Computed values

When rhombohedral In4Al3As2Sb5 [R3m] is calculated with DFT-r2SCAN, the formation enthalpy is -0.27 eV atom⁻¹. When chalcopyrite silver indium disulfide [I-42d] is calculated with DFT-r2SCAN, the average volume per atom is 24.6 Å^3/atom. When it is measured, the volume is 24.16 Å³/atom (diffraction).